Simulation summary

| formula | space group | system | theory | average volume per atom [Å³ per atom] | measured |
|---|---|---|---|---|---|
| Mg3V2S8 | R-3m | - | DFT-PBEsol | 21 | - |
| K2Cd2STeSe | Cm | ε_biax = -1.5% in the (001) plane | DFT-PBEsol | 30 | - |
| PbO2 | Fm-3m | at 3 GPa | vdW-DF2 | 14 | PbO2 (P42/mnm) at ambient pressure: volume = 13.87 Å³/atom (diffraction) |
| InGa3Al3Sb7 | R3m | - | DFT-PBEsol | 30 | - |
| Au2Co2TeO6 | C2/m | ε_biax = +4.5% in the (010) plane | DFT-PBEsol | 14 | - |
| Sr2TeCl2 | P-3m1 | - | r2SCAN+D3(BJ) | 32 | - |
| SrMg3SnN4 | Cm | - | DFT-PBEsol | 14 | - |
| K4Ca4AsP3 | P-1 | - | PET-OMat-S (machine-learned potential) | 32 | - |
| AlPb2TaO6 | Fm-3m | - | DFT-r2SCAN | 12 | - |
| SrCuIn3 | I4mm | - | r2SCAN+D3(BJ)+SOC | 24 | - |
| Ba3Sr3Pb2SbGe3 | C2 | - | SevenNet-l3i5 (machine-learned potential) | 36 | - |
| Zr2Ta4Mo2Si3Ge | C2 | - | DFT-PBEsol | 16 | - |
| Sr2AgHgBi2 | P3m1 | - | MACE-MPA-0 (machine-learned potential) | 32 | - |
| RuPd3Ir2Si3 | Ima2 | - | DFT-PBEsol | 14 | - |
| rock-salt ScN | Fm-3m | - | DFT-HSE06 | 11 | volume = 11.39 Å³/atom (diffraction) |
| USb2 | P4/nmm | +1% uniaxial deformation along [110] | DFT-PBEsol | 26 | unstrained USb2 (P4/nmm): volume = 26.59 Å³/atom (diffraction) |
| Hg2Al3 | P-3m1 | - | DFT-r2SCAN | 21 | - |
| C7H9N | Fdd2 | at 2 GPa | HSE06+D3 | 8 | C7H9N (Fdd2) at ambient pressure: volume = 9.48 Å³/atom (120 K, diffraction) |
| ZnCdSe2 | R3m | - | DFT-r2SCAN | 26 | - |
| HfCuSiP | P4/nmm | - | DFT-PBEsol | 15 | - |
| TiNb2Ru4Al | R-3m | R-3m-type order, 50% pairs of dissimilar atoms | DFT-PBEsol | 15 | - |
| Rb2BaPb2Te4 | C2/m | - | PET-OMat-S (machine-learned potential) | 44 | - |
| AuNi2InSn4 | P-3m1 | - | DFT-PBEsol | 20 | - |
| BaLuP2O8 | P-3m1 | - | DFT-r2SCAN | 16 | - |